| Compound | Symmetry | Method | Bulk modulus B0 [GPa] | experimental value |
|---|---|---|---|---|
| HfTi3O8 | P-1 | r2SCAN meta-GGA | 147 | - |
| Mg4Hg11CrS16 | I-42m | r2SCAN+rVV10 | 59 | - |
| La2ZnFeO6 | C2/m | r2SCAN meta-GGA | 154 | - |
| BaCaGaF7 | P21/c | r2SCAN meta-GGA | 59 | - |
| VCuAl2 | P4/mmm | r2SCAN meta-GGA | 138 | - |
| CuW7(P2O7)8 | P-1 | r2SCAN+U | 60 | - |
| Y4SnN3 | P63/mmc | r2SCAN+rVV10 | 129 | - |
| ScHfN2 | R-3m | DFT (PBEsol) | 246 | - |
| Sr7Cu8PdO16 | C2/m | r2SCAN+U | 124 | - |
| chalcopyrite copper indium diselenide | - | r2SCAN meta-GGA | 61 | bulk modulus 72 GPa (X-ray diffraction in a diamond anvil cell) |
| CaScH5 | C2/c | r2SCAN meta-GGA | 59 | - |
| La4ScN4 | I4/m | r2SCAN meta-GGA | 84 | - |